## In₂Ag₃Cu₃ [R3̄m], (1+1) SL
HSE06 results
electronic density of states near the Fermi level (within about 0.4 eV): 0.247 states/eV per atom

## zircon-type LuVO4 [I41/amd]
PBEsol results
remark: doubtful
hole effective mass (harmonic mean over directions): 6.735 m₀

## CdMnCs₂Br₆ [P3̄m1], (1+1) SL
DD-r2SCANH results
calculated bandgap energy: 5.5 eV

## ordered InAs₀.₅P₀.₅ [P4/mmm], (1+1) SL
MACE-MPA-0 (machine-learned potential) results
average volume per atom: 22 Å³ per atom

## Al₄CoFe₃ [P4/mmm]
PBEsol results
net magnetization: 0.2 μ_B/atom

## WVTa₄ [Pmmm], (1+1) SL
PET-OMAD-S (machine-learned potential) results
formation enthalpy: 0.0 eV atom⁻¹

## HfTiSe3 [P21/m]
PBEsol results
electronic density of states near the Fermi level (within about 0.4 eV): 0.598 states/eV per atom

## InCuSeS [Pmm2], (1+1) SL
PBEsol results
compression modulus: 70 GPa

## ordered Rb₀.₅K₀.₅CuC₂ [P4̄m2], (1+1) SL
LDA results
remark: doubtful: it relaxed to a cell whose proportions differ from the given one's by over 8%
formation enthalpy: 0.4 eV atom⁻¹

## MgIr2CoC [P4/mmm]
r2SCAN results
remark: doubtful
formation enthalpy: -0.1 eV atom⁻¹

## ordered ZnS₀.₅Te₀.₂₅Se₀.₂₅ [I4̄], (1+1) SL
r2SCAN results
formation enthalpy: -0.8 eV atom⁻¹

## TiRh3 [Pm-3m]
PET-OMat-S (machine-learned potential) results
average volume per atom: 14 Å³ per atom
experimental value: volume = 13.96 Å³/atom (diffraction)

## Mg2Ga2S5, sheet
LDA results
EA: 4.4 eV

## GaHg₂CuS₄ [I4̄2m]
SevenNet-0 (machine-learned potential) results
Hill-averaged shear modulus GH: 19.53 GPa
VRH-averaged elastic modulus E: 52.76 GPa
elastic tensor component C11: 70.95 GPa
elastic tensor component C12: 49.93 GPa
elastic tensor component C13: 52.03 GPa
elastic tensor component C33: 83.37 GPa

## TiMoMgC [P63mc]
HSE06 results
electronic density of states near the Fermi level (within about 0.4 eV): 0.465 states/eV per atom

## In₂Zn₂Ca₂Ba [R3̄m]
PET-MAD-S 1.6 (machine-learned potential) results
formation enthalpy: -0.4 eV atom⁻¹

## SbNbO₄ [Cmc2₁]
r2SCAN results
median ħω of optical transitions: 6.400 eV

## Ta₂LuYS₈ [P2/m], (1+1) SL
SevenNet-0+D3(BJ) (machine-learned potential) results
compression modulus: 34 GPa

## Pt₆CoFe [Fm3̄m], (1+1) SL
PBEsol results
average volume per atom: 14 Å³ per atom

## Cu₃Ti₂ [I4/mmm]
PBEsol+DMFT results
largest long-lived d-shell local moment in the paramagnetic state: 0.379 Bohr magnetons
maximum instantaneous local moment of a d shell: 1.700 Bohr magnetons
quasi-particle mass in units of the bare band mass: 1.358

## Zr2SnPt [Amm2], 1 + 1 superlattice
MACE-MPA-0 (machine-learned potential) results
formation enthalpy: -0.7 eV atom⁻¹

## PbSrH₂O₂ClBr [P3m1], (1+1) SL
MACE-MPA-0 (machine-learned potential) results
formation enthalpy: -1.7 eV atom⁻¹

## Co₂TiAsP [P3̄m1], (2+2) SL
SevenNet-l3i5 (machine-learned potential) results
elastic tensor component C44: 62.38 GPa
Poisson's ratio νH in the Hill approximation: 0.386
longitudinal sound velocity vl (polycrystalline): 5.575 km/s
polycrystalline transverse sound velocity: 2.401 km/s
Debye temperature from elastic wave velocities: 335.2 K

## CsScO2 [R-3m]
PBEsol+U results
electron effective mass: 0.43 m₀

## ZrSnSi2O8 [P2/c], 2 + 2 superlattice
HSE06+BSE results
power reflection coefficient at 589 nm: 12.03 %
n at 589 nm: 2.062

## ordered Sr₀.₅Ca₀.₅AgAs [P3̄m1]
HSE06 results
calculated bandgap energy: 0.4 eV

## Ti2Ni3 [Cmcm]
MACE-MPA-0 (machine-learned potential) results
compression modulus: 128 GPa

## RbKNb2O6 [Amm2], 2 + 2 superlattice
PBEsol results
electron effective mass: 0.51 m₀

## BaSrCu2Ge4 [C2/m], 2 + 2 superlattice
PBEsol results
electronic density of states near the Fermi level (within about 0.4 eV): 0.391 states/eV per atom

## ordered TaMo₁.₅W₁.₅ [Pmmm], (1+1) SL
HSE06 results
formation enthalpy: -0.1 eV atom⁻¹

## half-Heusler PdTmSb
HSE12 results
remark: doubtful: the run may have ended in a false, metastable or unconverged electronic or spin state
electronic density of states near the Fermi level (within about 0.4 eV): 1.419 states/eV per atom
spin polarization ratio near the Fermi energy: -93.32 %
maximum atom-resolved spin moment: 1.847 Bohr magnetons

## AuAg [P4/mmm], (3+3) SL
WC results
electronic density of states near the Fermi level (within about 0.4 eV): 0.290 states/eV per atom